According to MACE-MPA-0 (machine-learned potential), CuC2N3 (space group Pnma) (at 8 GPa) has a volume of 10.7 Å³ per atom.

At the DFT-r2SCAN level, cesium sodium hafnium selenide (Cs2Na2HfSe4) (space group C222) shows a volume of 37.3 Å³ per atom.

According to vdW-DF2, C2H8FNOGe (space group P-1) (at 4.5 GPa) has a volume of 8.1 Å³ per atom.

According to PET-OMat-S (machine-learned potential), PtIr4Al5 (space group P4/m) has a volume of 13.9 Å³ per atom.

At the DFT (LDA) level, PtZrSSe3 (space group Pm) shows a volume of 20.5 Å³ per atom.

According to DFT (LDA), KCuBi2O2S2 (space group P-4m2) has a volume of 17.9 Å³ per atom.

At the DFT (LDA) level, potassium silver hafnium telluride (KAg3HfTe4) (space group P-43m) shows a volume of 32.8 Å³ per atom.

At the r2SCAN-L level, cristobalite-type PNO (space group I212121) shows a volume of 12.3 Å³ per atom.

At the DFT-PBEsol level, Al5In2N6As (space group R3m) shows a volume of 13.2 Å³ per atom.

At the DFT-r2SCAN level, intermetallic Y2Ru2Ga3 (space group C2/m) shows a volume of 18.7 Å³ per atom.

When PbGe4O9 (C2) is measured, the volume is 12.59 Å³/atom (diffraction). At the WC level, PbGe4O9 (space group C2) shows a volume of 12.9 Å³ per atom.

According to DFT-r2SCAN, lutetium gold arsenide (LuAu3As2) (space group C2/m) (at 10 GPa) has a volume of 18.5 Å³ per atom.

In experiments on C2H6Cd (P21/c) at ambient pressure, the volume is 11.16 Å³/atom (150 K, diffraction). According to r2SCAN+D4+SOC, C2H6Cd (space group P21/c) (at 6 GPa) has a volume of 7.8 Å³ per atom.

At the DFT-r2SCAN level, potassium nickel palladium selenide (K4NiPdSe4) (space group C2/m) shows a volume of 26.4 Å³ per atom.

According to MS1, CdAg3KC6N6 (space group P312) (+1.5% biaxial strain in the (0001) plane) has a volume of 21.3 Å³ per atom.

Experiment gives unstrained Ta2B (I4/mcm) a volume of 13.56 Å³/atom (diffraction). According to PET-OMAD-S (machine-learned potential), tantalum boride (Ta2B) (space group I4/mcm) (+3% biaxial strain in the (001) plane) has a volume of 13.9 Å³ per atom.

As measured, MgS (Fm-3m) has a volume of 17.61 Å³/atom (diffraction). At the DFT-HSE06 level, wurtzite MgS (space group P63mc) shows a volume of 22.6 Å³ per atom.

In the lab, C12H14N4O2 (P21/c) at ambient pressure shows a volume of 9.33 Å³/atom (288 K, diffraction). According to rVV10, C12H14N4O2 (space group P21/c) (at 3 GPa) has a volume of 7.7 Å³ per atom.

At the DFT-r2SCAN level, In4Al2P3Sb2As (space group R3) (-2.25% biaxial strain in the (10-10) plane) shows a volume of 26.3 Å³ per atom.

According to MACE-MPA-0 (machine-learned potential), ZrBa2GeO6 (space group I4/mmm) has a volume of 13.7 Å³ per atom.

At the EAM (force field) level, intermetallic MoPdPt (space group Cmmm) shows a volume of 15.4 Å³ per atom.

When unstrained CaAg2Ge2 (I4/mmm) is measured, the volume is 20.49 Å³/atom (diffraction). At the DFT-PBEsol level, calcium silver germanide (CaAg2Ge2) (space group I4/mmm) (+1.5% biaxial strain in the (001) plane) shows a volume of 20.2 Å³ per atom.

According to EAM (force field), intermetallic Ti2WMoCo8 (space group P3m1) (at 1.5 GPa) has a volume of 12.9 Å³ per atom.

At the DFT-PBEsol level, intermetallic PdAg3Au3In5 (space group P3m1) shows a volume of 21.1 Å³ per atom.